DFT results

HRhS2 (Pmn21) by rVV10 → formation energy from the elements -0.42 eV/atom
SnSe (stannous selenide) (Fmm2) by LDA (remark: doubtful) → average volume per atom 26.7 Å3/atom; vs expt.: SnSe (Fm-3m): volume 27.27 Å³/atom (diffraction)
TaCr2Mn (F-43m), +1.2% biaxial strain in the (111) plane by HSE06 (remark: without LO-TO splitting) → highest Γ-point phonon frequency 309 cm^-1
W7Ag (C2/m) by PBEsol → average volume per atom 15.8 Å3/atom